Sb2Si3O9 (space group P63/m, No. 176) by r2SCAN+rVV10 → calculated least direct gap with spin-orbit coupling 4.86 eV
rhombohedral BiAlO3 (space group R3c, No. 161) by DFT (r2SCAN) → calculated least direct gap with spin-orbit coupling 3.10 eV
C10H10O5Pb (space group P-1, No. 2) by r2SCAN+rVV10 → calculated least direct gap with spin-orbit coupling 3.91 eV
SrTe2F10 (space group C2/c, No. 15) by r2SCAN+rVV10 → calculated least direct gap with spin-orbit coupling 5.64 eV
Ag2HfF6 (space group P-62m, No. 189) by DFT (r2SCAN) → calculated least direct gap with spin-orbit coupling 2.85 eV
CaBi2O4 (space group C2/c) by DFT (r2SCAN) → calculated least direct gap with spin-orbit coupling 2.97 eV
KZnSb (space group P63/mmc, No. 194) by r2SCAN+rVV10 → calculated least direct gap with spin-orbit coupling 0.89 eV
β-PbO (space group Pbcm) by r2SCAN+rVV10 → calculated least direct gap with spin-orbit coupling 2.61 eV [measured: PbO (P4/nmm): smallest direct gap 2.84 eV (300 K, optical absorption)]
Sn3O4 (space group P21/c, No. 14) by r2SCAN+rVV10 → calculated least direct gap with spin-orbit coupling 2.36 eV
BaTa2O6 (space group Pbam, No. 55) by DFT (r2SCAN) → calculated least direct gap with spin-orbit coupling 4.05 eV [measured: BaTa2O6 (tetragonal, P4/mbm): band gap 3.8 eV]
Pb2CdO2IBr (space group Cm, No. 8) by r2SCAN+rVV10 → calculated least direct gap with spin-orbit coupling 2.40 eV
Bi2Mo3O12 (space group P21/c, No. 14) by DFT (r2SCAN) → calculated least direct gap with spin-orbit coupling 2.73 eV [measured: band gap 2.88 eV]
Ba3ThSe5S2 (space group Imm2, No. 44) by r2SCAN+rVV10 → calculated least direct gap with spin-orbit coupling 1.87 eV
Ba3Ga3TaSi2O14 (space group P321) by DFT (r2SCAN) → calculated least direct gap with spin-orbit coupling 4.61 eV
RbTlSO4 (space group Cmcm) by DFT (r2SCAN) → calculated least direct gap with spin-orbit coupling 3.56 eV
CaAu2O4 (space group I41/a, No. 88) by DFT (r2SCAN) → calculated least direct gap with spin-orbit coupling 1.89 eV
ZrTe2Br2 (space group C2/m, No. 12) by r2SCAN+rVV10 → calculated least direct gap with spin-orbit coupling 0.38 eV
schmitterite (UTeO5) (space group Pbcm) by r2SCAN+rVV10 → calculated least direct gap with spin-orbit coupling 1.98 eV
Au2O3 (space group Fdd2, No. 43) by DFT (r2SCAN) → calculated least direct gap with spin-orbit coupling 1.50 eV
SrSn2I6 (space group C2/m, No. 12) by r2SCAN+rVV10 → calculated least direct gap with spin-orbit coupling 2.35 eV
La2NI2Br (space group C2/m, No. 12) by r2SCAN+rVV10 → calculated least direct gap with spin-orbit coupling 1.87 eV
SnTa2O6 (space group C2/c, No. 15) by DFT (r2SCAN) → calculated least direct gap with spin-orbit coupling 2.42 eV
Cd3SnCl8 (space group R-3m) by r2SCAN+rVV10 → calculated least direct gap with spin-orbit coupling 3.56 eV
Cs2SnSe2S (space group C2/m, No. 12) by r2SCAN+rVV10 → calculated least direct gap with spin-orbit coupling 2.39 eV
GaTaO4 (space group Cmmm) by DFT (r2SCAN) → calculated least direct gap with spin-orbit coupling 2.54 eV
PbMgGe2Cl8 (space group P-1, No. 2) by r2SCAN+rVV10 → calculated least direct gap with spin-orbit coupling 3.28 eV
Sr2MgI6 (space group C2/m) by r2SCAN+rVV10 → calculated least direct gap with spin-orbit coupling 3.51 eV
pucherite (BiVO4) by DFT (r2SCAN) → calculated least direct gap with spin-orbit coupling 2.69 eV
In2TeSe (space group P-6m2, No. 187) by r2SCAN+rVV10 → calculated least direct gap with spin-orbit coupling 0.31 eV
Na2TeBr6 (space group R-3) by r2SCAN+rVV10 → calculated least direct gap with spin-orbit coupling 2.64 eV
LiNbO3-type LiTaO3 by DFT (r2SCAN) → calculated least direct gap with spin-orbit coupling 4.26 eV [measured: smallest direct gap 4.9 eV (298 K)]